DFT results

According to r²SCAN0, 2H-MoTe<sub>2</sub> (strained +6.75% in shear between [1-100] and [0001]) has a calculated bandgap energy of 1.91 eV. In the lab, unstrained MoTe2 (2H, P63/mmc) shows a band gap of 0.88 eV (300 K, infrared measurement at ambient conditions).